DFT results

Calculations on Cd2Zn2Se3Te [Cm] with HSEsol yield a calculated band gap of 1.65 eV.
With HLE17, we obtain for SnGa2ZnN4 [I-4] a calculated band gap of 1.28 eV.
With HSE06, we obtain for NaKC2N2 [Pmc2_1] a calculated band gap of 7.13 eV.
With GGA-PBEsol, we obtain for Zn4SSe2Te [I-42m] (-3% axial strain along [001] at fixed cross-section) a calculated band gap of 1.35 eV.
Calculations on AlBAs2 [R3m] with PBE0 yield a calculated band gap of 2.04 eV.
Calculations on RbNaCa2AsSb [P4mm] with HSE06 yield a calculated band gap of 1.54 eV.
With r²SCAN, we obtain for rhombohedral Al4C3 [R-3m] (+0.75% biaxial strain parallel to (11-20)) a calculated band gap of 1.62 eV. Experimentally, unstrained Al4C3 (R-3m) has a band gap of 2.3 eV (single crystal, optical absorption).
Calculations on TiLiNO [Pmmn] with PBEsol+U yield a calculated band gap of 1.46 eV.